First-principles data

PBEsol gives F substituting for O (site 2 of 4) in TeSO4 (Cc) (1 in 16) a calculated gap between filled and empty levels of 0.690 eV.
PBEsol predicts that the neutral point defect Al_{Cu} in TaCu2Al (P4/mmm, no. 123) (32-atom cell) has a density of states within about 0.4 eV of the Fermi level of 0.452 states/eV per atom.
PBEsol predicts that a (100)-oriented surface of Cu5GaAl2 (I4/mmm, no. 139) (10.5 Å film) has a surface energy of 1.23 J/m².
PBEsol predicts that the (100) surface of Ta7Nb (I4/mmm) (4.6 Å film) has a surface energy of 2.59 J/m².
MACE-MPA-0 (machine-learned potential) gives Au3Cu (I4/mmm, no. 139) a volume of 16.7 Å³ per atom. When Au3Cu (Pm-3m) is measured, the volume is 17.07 Å³/atom (diffraction).
PET-MAD-S 1.6 (machine-learned potential) predicts that the neutral point defect Au_{i} in Sr2Pd3AuGa4 (P-4m2, no. 115) (30-atom cell, from the pure elements) has a formation energy of 0.92 eV.
HSE06 predicts that the neutral point defect V_{Sb} in Hf3Zr3NiSb2 (P31m, no. 157) (27-atom cell, from the pure elements) (remark: doubtful: it includes the strain energy of another functional's geometry) has a formation energy of 4.89 eV.
PBEsol gives the neutral point defect V_{Ge} (site 2 of 4) in Sn5Ge7 (P2, no. 3) (24-atom cell, Sn-rich) a formation energy of 1.40 eV.
HSE06 predicts that the point defect Zr_{Ba} (site 2 of 2) in Ba3Cu4P4 (P-3m1, no. 164) (1 in 9) has a substitution energy of -0.78 eV.
PBEsol predicts that a (110)-oriented surface of Sr5MgIn4 (P4/mmm, no. 123) (11.4 Å film) (remark: doubtful) has a density of states within about 0.2 eV of the Fermi level of 0.702 states/eV per atom.
SOGGA11 predicts that the point defect In_{Ge} (site 2 of 3) in La2Pd3ZnGe4 (C222, no. 21) (1 in 12) has a density of states within about 0.4 eV of the Fermi level of 0.415 states/eV per atom.
r²SCAN+D3(BJ)-ATM gives a (010)-oriented surface of SrLaAgSTe2 (Cmcm, no. 63) (21.6 Å film) a surface energy of 0.66 J/m².
MACE-MPA-0 (machine-learned potential) predicts that Nb3V3Pt2 (R32, no. 155) has a shear modulus (Hill average) of 73.75 GPa, a Young's modulus (Hill average) of 197.2 GPa, an elastic constant C11 of 294.4 GPa, an elastic constant C12 of 150.7 GPa, an elastic constant C13 of 160.4 GPa and an elastic constant C33 of 284.8 GPa.
PBE0@PBE predicts that a (110)-oriented surface of β-cristobalite-type GeO2 (I-42d, no. 122) (9.0 Å film) has a calculated smallest direct gap of 5.002 eV. In the lab, bulk GeO2 (rutile, P42/mnm) shows a band gap of 4.6 eV.
HSE06 gives the (100) surface of ScRhSi3 (Cmmm) (3.9 Å film) a density of states within about 0.2 eV of the Fermi level of 0.440 states/eV per atom.
PBEsol gives the (100) surface of ZrPd7As2 (I4/mmm) (4.0 Å film) (remark: doubtful) a density of states within about 0.2 eV of the Fermi level of 0.504 states/eV per atom.
r²SCAN+rVV10 predicts that a neutral Rh-on-As antisite in BaFeRhAs2 (I-4m2) (25-atom cell) (remark: doubtful: the cells may be in different spin or electronic states, so their differences needn't come from the stated change) has a density of states within about 0.4 eV of the Fermi level of 0.670 states/eV per atom and a net spin moment of the cell of 13.06 μB.
MVS predicts that the point defect P_{Si} (site 8 of 8) in Si4CGe3 (Pmm2, no. 25) (12.5% P) has a density of states within about 0.4 eV of the Fermi level of 0.083 states/eV per atom.
r²SCAN+D3(BJ) gives the neutral point defect V_{S} (site 3 of 4) in Hf2SnS4Se2 (P3m1, no. 156) (36-atom cell, from the pure elements) a formation energy of 2.03 eV.
r2SCAN predicts that Sn2SeSO10 (C2) has a shear modulus (Hill average) of 30.23 GPa, a Young's modulus (Hill average) of 78.17 GPa, an energy of mixing from SnSO5 and SnSeO5 in the C2/c structure of 5.650 meV/atom, a Poisson's ratio (Hill average) of 0.293, a longitudinal speed of sound in a polycrystal of 4.858 km/s and a transverse speed of sound in a polycrystal of 2.628 km/s.
LDA predicts that P substituting for Se in Pb4SSeTe2 (R-3m) (1 in 4) has a substitution energy of 1.49 eV.
HSE06 gives ordered In0.8Ga0.2P (I-4, no. 82) a calculated smallest direct gap of 1.578 eV. As measured, In0.8Ga0.2P (alloy, F-43m) has a band gap of 1.54 eV (single crystal, 300 K, direct, absorption).
PBEsol gives the neutral point defect V_{Nb} (site 6 of 6) in ordered NbAs0.375P0.625 (Amm2, no. 38) (32-atom cell, from the pure elements) a formation energy of 4.32 eV.
r2SCAN gives Ge substituting for Ga in LaIr2Ga2 (I4/mmm) (1 in 10) a lattice constant a of 4.289 Å, a lattice constant c of 10.24 Å, a mean distance from the doped site to its 5 nearest neighbours of 2.496 Å and a change in volume per atom of -0.022 %.
HSE03 gives perovskite RbCuF3 (I4/mcm, no. 140) a calculated band gap of 0.00 eV.
r²SCAN+SOC gives the neutral point defect V_{Mo} in ordered W0.75Mo0.25GeSi (P4mm, no. 99) (48-atom cell) a density of states within about 0.4 eV of the Fermi level of 0.190 states/eV per atom.
PET-MAD-S 1.6+D3(BJ) (machine-learned potential) predicts that a (110)-oriented surface of TaOsSb (F-43m, no. 216) (6.5 Å film) has a surface energy of 2.48 J/m².
r2SCAN predicts that ZrNb3CN3 (P3m1, no. 156) has a lattice constant a of 3.052 Å and a lattice constant c of 11.01 Å.
HSE06 gives the neutral point defect V_{Se} (site 5 of 5) in ordered CdSe0.625Te0.375 (P3m1, no. 156) (48-atom cell, from the pure elements) (remark: doubtful: it includes the strain energy of another functional's geometry) a formation energy of 3.21 eV.
r2SCAN predicts that the (110) surface of Nb5WMn4 (P4/mmm) (8.7 Å film) (remark: doubtful) has a magnetic moment of 0.57 μB per atom.
r2SCAN predicts that the point defect Pt_{Fe} in Fe2Al3Si (Fd-3m, no. 227) (1 in 8) has a spin polarisation near the Fermi level of -0.64 % and a largest spin moment on one atom of 1.384 μB.
PBEsol predicts that Al substituting for Sn (site 1 of 4) in Sn4GeSi3 (R3m) (1 in 16) has a density of states within about 0.4 eV of the Fermi level of 0.202 states/eV per atom.